Computed values

HSE03 run on Sn2Ge2SeTe3, 2D sheet, -0.8% biaxial strain in its plane (remark: doubtful: the step to a band edge, which was taken from another method's bands, may not hold here) finished: E_vac − E_VBM = 3.92 eV
PBE run on wolframite-type ScTaO4 finished: atomic volume = 11.9 A^3/atom
PBE run on Pb8Cd2S5Te5 (space group #8), +2% uniaxial strain along [100] finished: maximum distance from Cd to its first-shell neighbors = 2.930 angstrom, average lateral strain = -0.305 %
PET-MAD-S 1.6 (machine-learned potential) run on Ga2TeSe (space group P4/mmm) finished: heat of formation = 0.09 eV per atom
PBE run on GeBi2Te4, sheet, -0.8% uniaxial strain in its plane, at right angles to a shortest lattice vector (remark: doubtful: the k-points may have missed a band edge, or a crossing of bands) finished: E_vac − E_VBM = 5.17 eV
GFN1-xTB (tight binding) run on TaWMo2Se8 (space group #8), +0.75% uniaxial strain along [010] finished: density of electronic states g(E) within roughly 0.4 eV on either side of the Fermi level = 0.306 states/eV per atom, ΔE vs. the undeformed cell = 0.513 meV per atom, uniaxial tensile stress (negative in compression) = 1.056 GPa
GW (G₀W₀@PBE) run on InGa3P4 (space group #156) finished: calculated band gap Eg = 1.63 eV
PET-OMat-S (machine-learned potential) run on MnFe2CoNi12 (space group R-3m) finished: heat of formation = -0.07 eV per atom
HSEsol run on SrCaTi2O6 (space group Cmcm) finished: calculated direct gap Eg,dir = 3.477 eV
r2SCAN run on LiBiZr2O6 (space group P4/mmm) finished: atomic volume = 13.8 A^3/atom
r2SCAN run on BaSi2 (space group #213), on the lattice of SrSi2 finished: lowest zone-center optical phonon frequency (negative if imaginary) = 67.26 cm^-1
rigid-ion Morse (force field) run on cubic perovskite SrSnO3, +1% uniaxial strain along [111] finished: atomic volume = 13.5 A^3/atom; vs measured: unstrained SrSnO3 (Pnma): volume 13.07 Å³/atom (diffraction)